First-principles data

formula  symmetry  case  experiment  method  remark  result
monoclinic Zr2WCr2Mo  C2/m  -  -  MACE-MPA-0 (machine-learned potential)  -  formation energy -0.1 eV/atom
Mg2MnTeO6  P1  spins up-up-down  -  HSE06  -  net magnetic moment 0.2 μB/atom
tetragonal Ca4Cu8PbGeAs6  I-42m  -  -  PET-OMAD-S (machine-learned potential)  -  lowest optical phonon at the zone centre (negative if imaginary) 18.34 cm⁻¹
Ti5WMn4  P4/mmm  at 16 GPa  -  r2SCAN  -  calculated band gap 0.0 eV
calcite-type indium orthoborate  R-3c  -  -  r2SCAN  -  mean electron effective mass 0.44 m_e
Mg2NiAl  P63/mmc  -0.75% uniaxial strain along [1-100]  -  PET-OMat-S (machine-learned potential)  -  energy relative to the unstrained cell 0.296 meV/atom; uniaxial stress, positive in tension -0.768 GPa
trigonal Ta2MoSe4Te2  P3m1  +4.5% biaxial strain parallel to (0001), zero out-of-plane strain  -  LDA  -  density of states within about 0.2 eV of the Fermi level 0.679 states/eV per atom
tetragonal YGaSnSi  P4/mmm  at the lattice parameters of YGaSiGe  -  WC  -  calculated band gap 0.0 eV
triclinic Cs2Cu2HfSe4  P1  -  -  MACE-MPA-0+D3(BJ) (machine-learned potential)  -  volume 29 Å³/atom
rhombohedral potassium hexaiodotellurate(IV)  R-3  -  K2TeI6 (P21/c): optical gap 1.38 eV (optical)  HSE06+D3  -  calculated band gap 2.3 eV
monoclinic TlInSe  C2/m  +1.5% biaxial strain parallel to (001), zero out-of-plane strain  -  PBEsol  -  density of states within about 0.2 eV of the Fermi level 0.233 states/eV per atom; energy relative to the unstrained cell 1.613 meV/atom; mean in-plane stress, positive in tension 0.845 GPa
orthorhombic C7Br9N  Fdd2  -  -  HSE06+D3(BJ)  doubtful  hole mass (harmonic mean over directions) 3.254 m_e
tetragonal Pb2LiCuS2F2  P-4m2  (001) plane strained biaxially by -3.6%  -  rSCAN  -  mean electron effective mass 0.32 m_e
orthorhombic BaMn2NP  Cmcm  at 5 gigapascals  -  mBEEF  not the ground state; doubtful: the result may owe much to the strain of another method's geometry  net magnetic moment 0.9 μB/atom
PdIn2  I4/mcm  -  -  HSE12s  without LO-TO splitting  highest zone-center phonon frequency 190 cm-1
monoclinic Cu2SiS3  Cc  (001) plane strained biaxially by +3%  unstrained Cu2SiS3 (Cc): band gap 2.56 eV (powder)  HSE06  -  calculated band gap 2.4 eV